| Crystal | Space group | Case | Method | Remark | Result | expt. |
|---|---|---|---|---|---|---|
| tetragonal TiSnS₄ | I4̄m2 | at 3 GPa | DFT-PBE | - | volume 23.3 Å³/atom | - |
| WMo | Cmmm | +1% biaxial strain in the (010) plane | DFT-PBE | - | lowest optical phonon at the zone centre (negative if imaginary) 129.4 cm⁻¹ | - |
| SiSn | Pmm2 | - | r²SCAN+D3(BJ)-ATM | - | bulk modulus 62 GPa | - |
| trigonal Sc₂InN₃ | P3̄m1 | -2% uniaxial strain along [0001] | DFT (LDA) | - | energy relative to the unstrained cell 5.310 meV/atom; uniaxial stress, positive in tension -7.138 GPa | - |
| rhombohedral ScNbC₂ | R3̄m | - | DFT-PBE | doubtful: it includes the strain energy of another functional's geometry | formation energy -0.69 eV/atom | - |
| monoclinic silicon(IV) sulfide | P2₁/c | +1.5% biaxial strain in the (100) plane, other dimensions held | PBE+D3(BJ) | without LO-TO splitting | highest zone-center phonon 588 cm-1 | unstrained SiS2 (bulk chain structure of edge-sharing tetrahedra, Ibam): highest zone-centre phonon 630 cm⁻¹ (Raman) |
| orthorhombic titanium(IV) oxide | Pnma | -1.5% biaxial strain in the (001) plane | Buckingham (force field) | doubtful: it relaxed to a cell whose proportions differ from the given one's by over 8% | energy relative to the unstrained cell 0.781 meV/atom; mean in-plane stress, positive in tension -0.648 GPa | - |
| Cu | Fm-3m | +2% biaxial strain in the (001) plane | PET-OMAD-S (machine-learned potential) | - | volume 11.4 Å³/atom | unstrained Cu (Fm-3m): volume 11.81 Å³/atom (diffraction) |